Ni6AlTe2 (I4mm), +3% uniaxial strain along [001]; r2SCAN; density of states within about 0.2 eV of the Fermi energy 0.565 states/eV per atom; energy relative to the unstrained structure 2.709 meV per atom; longitudinal stress in uniaxial tension (+) or compression (−) 2.203 GPa
Ni<sub>2</sub>Co<sub>2</sub>PtAl<sub>5</sub> (C2/m), at the lattice parameters of Ir<sub>2</sub>Co<sub>2</sub>PtAl<sub>5</sub>; PBEsol; magnetic moment 0.1 Bohr magnetons per atom
BaSrLi<sub>2</sub>S<sub>2</sub>F<sub>2</sub> (P4mm); vdW-DF2; θ<sub>D</sub> from the mean sound velocity 335.5 K
SrHfO<sub>3</sub> (Cmcm); MACE-MPA-0 (machine-learned potential); E<sub>form</sub> -3.6 eV atom⁻¹; vs expt.: SrHfO3 (monoclinic): formation enthalpy -1783.6 kJ/mol (298 K)
Gd<sub>3</sub>NbO<sub>7</sub> (C222<sub>1</sub>); r²SCANh; magnetic moment 1.9 Bohr magnetons per atom
Sb<sub>2</sub>SSe<sub>2</sub> (C2/m), at 0.5 GPa; r²SCAN+D3(BJ); volume 27 A^3/atom
Sn<sub>4</sub>PbSi<sub>3</sub> (Amm2); TPSS; density of states within about 0.2 eV of the Fermi energy 0.095 states/eV per atom
Ag<sub>7</sub>Zr<sub>6</sub>F<sub>31</sub> (R-3), +1% strain along the [11-20] axis, no transverse cell relaxation; r2SCAN; energy relative to the unstrained structure 0.545 meV per atom; longitudinal stress in uniaxial tension (+) or compression (−) 1.375 GPa
C<sub>4</sub>Se<sub>6</sub> (P2<sub>1</sub>/c); r²SCAN+D3(BJ); median energy of optical excitations 4.407 eV
LaFe (Cmcm); PBEsol (remark: doubtful: it relaxed to a cell whose proportions differ from the given one's by over 8%); B<sub>0</sub> 47 GPa
PdCu (R-3m), at 3 GPa; LDA; volume 12 A^3/atom; vs expt.: PdCu (Pm-3m) at ambient pressure: volume 13.34 Å³/atom (diffraction)
Li<sub>2</sub>Al<sub>2</sub>SeS<sub>3</sub> (P1), 58% unlike-species pairs, P1 ordering; BLYP; directionally averaged hole effective mass (harmonic mean) 0.982 mₑ
Li2HgSiSe4 (Aem2); PET-OMAD-S (machine-learned potential); volume 24 A^3/atom
Ni<sub>2</sub>Cu<sub>7</sub> (P-31m); EAM (force field) (remark: without LO-TO splitting); top zone-centre optical mode 253 cm^-1
LaZr2Sn (Cmcm); GAM; density of states within about 0.2 eV of the Fermi energy 1.238 states/eV per atom
NaTiSe<sub>2</sub> (C2/c); PBEsol+SOC; magnetic moment 0.2 Bohr magnetons per atom